GGA-PBEsol gives ordered Hf0.25Ti0.75Si [No. 6] (-2.4% uniaxial strain along [001]) a lattice constant a of 5.055 angstrom, a length of lattice vector b of 3.688 angstrom, a unit cell dimension c of 6.409 angstrom, a density of 6.037 g/cm3, an average nearest-neighbor distance of 2.492 angstrom and a distance from silicon to the closest atom in its first coordination shell of 2.402 angstrom.
In the lab, SiO2 (P42/mnm) shows an optical gap of 8.75 eV (single crystal, 290 K, optical absorption threshold). GW (G₀W₀@PBE) gives α-cristobalite silicon dioxide a calculated minimum direct band gap of 8.707 eV.
GGA-PBE predicts that CaNiBi [Pnma] has a largest local spin magnetic moment μ_spin of 0.000 μ_B.
PET-MAD-S 1.6 (machine-learned potential) predicts that Sb3AsSe3 [R3m] (on the lattice of Tl3AsSe3) (remark: without LO-TO splitting) has a highest Γ-point phonon frequency of 240 cm-1.
SCAN gives GaTlZnO4 [No. 160] a harmonic average of the effective mass of holes over crystal directions of 0.842 m_0.
HSE06@PBE gives an isolated sheet of tin(II) selenide (+2% biaxial strain in its plane) a calculated minimum direct band gap of 1.543 eV.
In experiments on unstrained NaI (Fm-3m), the volume is 33.90 Å³/atom (diffraction). GGA-PBE predicts that NaI [Fm-3m] (-0.5% biaxial strain in the (111) plane) has a volume of 35.1 Å³ per atom.
Measurements on RuZr (Pm-3m) at ambient pressure find a volume of 17.21 Å³/atom (diffraction). GGA-PBEsol gives CsCl-type RuZr (at 6 GPa) a volume of 16.4 Å³ per atom.
HSE06@PBE predicts that In2GaAlS6 [P-6m2] (at 3 GPa) has a calculated band gap of 1.49 eV.
MACE-MPA-0 (machine-learned potential) gives ordered Ga0.5Al1.5O3 [No. 8] a formation energy per atom of -2.86 eV per atom.
r²SCAN predicts that Cr2SrP2O10 [No. 70] has a largest local spin magnetic moment μ_spin of 2.420 μ_B.
PET-MAD-S 1.6 (machine-learned potential) gives AlNa2BC2 [No. 187] a wavenumber of the lowest-lying optical phonon at the Brillouin zone centre (negative if imaginary) of 109.2 cm-1.
GGA-PBE predicts that monoclinic sodium hydroxide [No. 11] (+1% biaxial strain in the (001) plane) has a calculated minimum direct band gap of 2.852 eV.
SevenNet-l3i5 (machine-learned potential) gives AlGaSc2O6 [No. 187] (-2.25% uniaxial strain along [1-100], other dimensions held) an energy relative to the unstrained structure of 5.134 meV/atom and an axial stress under uniaxial loading (tensile positive) of -6.786 GPa.
TASK predicts that ZrHf2S3Se3 [No. 156] (-0.75% biaxial strain in the (0001) plane) has a calculated band gap of 0.79 eV.
GGA-PBE predicts that Li8SrCaB4O12 [P2/m] has a formation energy per atom of -2.45 eV per atom.
GGA-PBEsol predicts that AlInAsP [No. 25] has an incompressibility of 70 GPa.
GGA-PBE gives ZnMn3 [No. 139] (remark: doubtful: it includes the strain energy of another functional's geometry) a formation energy per atom of 0.07 eV per atom.
GGA-PBEsol gives hexagonal hafnium diboride a wavenumber of the lowest-lying optical phonon at the Brillouin zone centre (negative if imaginary) of 451.4 cm-1.
Experiment gives GaSb (F-43m) a highest zone-centre phonon of 226 cm⁻¹ (by Raman scattering, on a bulk sample). GGA-PBE gives gallium antimonide (+1.5% biaxial strain in the (110) plane, other dimensions held) (remark: without LO-TO splitting) a highest Γ-point phonon frequency of 203 cm-1.
RPBE predicts that yttrium(III) oxide [No. 167] (+1.5% biaxial strain in the (0001) plane) has an energy relative to the unstrained structure of 5.855 meV/atom and an average in-plane stress (tensile positive) of 4.132 GPa.
PBE0@PBE predicts that ordered Si0.5Ge0.5O2 [No. 65] has a calculated minimum direct band gap of 5.393 eV.
PET-OMat-S (machine-learned potential) predicts that IrPt2NiSi4 [Pm] (+3% biaxial strain in the (100) plane) has an energy relative to the unstrained structure of 23.81 meV/atom and an average in-plane stress (tensile positive) of 8.354 GPa.
In experiments on unstrained Mn3TeO6 (R-3), the volume is 12.11 Å³/atom (293 K, diffraction). GGA-PBE gives manganese orthotellurate [No. 148] (+1% biaxial strain in the (0001) plane) (remark: not the ground state) a volume of 12.6 Å³ per atom.
GGA-PBE predicts that CuAu-ordered AlInAs2 [P-4m2] (-0.8% uniaxial strain along [110]) has an electron effective mass of 0.06 m_0.
r²SCAN+rVV10 gives MgSnTe2 [P4/mmm] a G_VRH of 30.20 GPa, a modulus of elasticity (Hill average) of 75.23 GPa, a second-order elastic constant C11 of 89.75 GPa, a second-order elastic constant C12 of 46.38 GPa, a second-order elastic constant C13 of 12.38 GPa and a second-order elastic constant C33 of 121.8 GPa.
r²SCAN predicts that AuLi2P [No. 194] (+2.4% biaxial strain in the (0001) plane) has an electronic density of states near the Fermi level (within about 0.2 eV) of 0.064 states/eV per atom, an energy relative to the unstrained structure of 11.49 meV/atom and an average in-plane stress (tensile positive) of 4.682 GPa.
GGA-PBEsol gives TaTi [No. 221] a formation energy per atom of 0.11 eV per atom.
LDA gives WTeO6 [No. 59] (remark: doubtful: it includes the strain energy of another functional's geometry) a formation energy per atom of -1.56 eV per atom.
MACE-MPA-0 (machine-learned potential) predicts that rhombohedral lanthanum aluminum oxide (+0.8% uniaxial strain along [1-100]) has an energy relative to the unstrained structure of 0.598 meV/atom and an axial stress under uniaxial loading (tensile positive) of 2.175 GPa.
LDA gives ordered PtGe0.5Si0.5 [No. 26] (-1.5% uniaxial strain along [010]) a first-shell Si bond distance (max.) of 2.953 angstrom and an average transverse strain of 0.531 %.
GFN1-xTB (tight binding) gives ordered Ge0.9Sn0.1 [No. 160] (remark: without LO-TO splitting) a highest Γ-point phonon frequency of 248 cm-1.